DFT results

When ZnLaNi2As2 (space group P-3m1) is calculated with HSE06 hybrid DFT, the softest optical mode frequency at q = 0 (negative if unstable) is 89.06 cm⁻¹.
We ran HSEsol on LiTlS (space group P3m1) (+1.12% shear strain between [0001] and [1-100]) (remark: doubtful: the k-points may have missed a band edge, or a crossing of bands) and found that its calculated electronic band gap is 1.83 eV.
We ran HSE06 hybrid DFT on orthorhombic Ir2Mn (space group Cmmm, no. 65) and found that its net magnetic moment μ is 1.09 μB/atom.
When tetragonal BN2Na2Rb (space group I4/mmm, no. 139) is calculated with DFT (PBEsol), the formation energy is -0.55 eV/atom.
When tetragonal Ge5S4Te (space group I-4m2, no. 119) is calculated with SCAN+rVV10, the electronic DOS in a window of about ±0.2 eV centered on the Fermi energy is 0.350 states/eV per atom.
We ran r2SCAN meta-GGA on cubic F6MnY (space group Fm-3m, no. 225) and found that its electronic DOS in a window of about ±0.2 eV centered on the Fermi energy is 0.509 states/eV per atom, its spin polarization around the Fermi energy is 100 % and its largest local magnetic moment (spin contribution) is 3.538 μB.
We ran rigid-ion Morse (force field) on rhombohedral Mg3O8Ti2Zn (space group R-3m, no. 166) and found that its Hill-averaged shear modulus GH is 77.35 GPa, its aggregate Young's modulus Y (VRH) is 200.0 GPa, its elastic stiffness coefficient c11 is 278.8 GPa, its elastic stiffness coefficient c12 is 111.0 GPa, its elastic stiffness coefficient c13 is 92.66 GPa and its elastic stiffness coefficient c33 is 299.2 GPa.
When Rb3BiF6 (space group R3) is calculated with SCAN+rVV10, the electron effective mass m* is 1.98 m_e.
We ran rSCAN on rhombohedral Br6K2LaRb (space group R3, no. 146) (lattice fixed to that of RbK2LaI6) and found that its calculated electronic band gap is 4.37 eV.
When CuAl4 (space group I4/mmm) is calculated with EAM (force field), the volume is 15.8 A^3/atom.
When tetragonal Al2Sc3Zn (space group P4/mmm, no. 123) (under biaxial strain of +3% in the (110) plane, other dimensions fixed) is calculated with rSCAN, the calculated electronic band gap is 0.00 eV.
We ran DFT (PBEsol) on hexagonal CaH6LuNa (space group P-6, no. 174) (-1% equibiaxial strain in (0001)) and found that its calculated lowest direct bandgap is 3.492 eV.
When hexagonal AlB8Mg2Ta (space group P6/mmm, no. 191) is calculated with HSE06 hybrid DFT, the volume is 9.1 A^3/atom.
When tetragonal CuNiPtW (space group I-4m2, no. 119) is calculated with r2SCAN+rVV10, the formation energy is 0.00 eV/atom.
When triclinic BeBrI3Zn (space group P1, no. 1) is calculated with PBEsol+D3(BJ) (remark: doubtful: it includes the strain energy of another functional's geometry), the formation energy is -0.92 eV/atom.
We ran r2SCAN meta-GGA on hexagonal Co2Si (space group P-62m, no. 189) and found that its volume is 11.1 A^3/atom. In experiments on Co2Si (Pnma), the volume is 10.89 Å³/atom (diffraction).